BaCdAu₂Zn (F222) / DFT (PBEsol) / frequency of the highest optical mode at Γ in the computed cell: 147.4 1/cm
ZrO2 (P42/nmc) / MS0 / calculated VBM–CBM gap: 4.67 eV; vs expt.: band gap 5.8 eV (tetragonal)
Zr₃PtGa₅ (P-62m) / vdW-DF-cx (remark: doubtful: it includes the strain energy of another functional's geometry) / formation energy per atom: -0.70 eV/atom
La₃Sn (I4/mmm) / PET-OMAD-S (machine-learned potential) / atomic volume: 30.1 Å³ per atom; vs expt.: La3Sn (Pm-3m): volume 33.65 Å³/atom (diffraction)
GaInNAs (Pmn2₁) / r²SCAN+rVV10 / D(E) averaged from about 0.2 eV below to about 0.2 eV above EF: 0.015 states/eV per atom
Zn₅S₃Se₂ (C2) / hybrid DFT (HSE06) / calculated VBM–CBM gap: 2.93 eV
LaSc2NC2 (P-3m1) / MACE-MPA-0 (machine-learned potential) / frequency of the lowest Γ-point optical mode (negative values denote imaginary frequencies): 63.70 1/cm
SrHfNiAs₂ (I-4m2), constrained to the SrTiNiAs₂ lattice / DFT (PBEsol) / frequency of the lowest Γ-point optical mode (negative values denote imaginary frequencies): 93.75 1/cm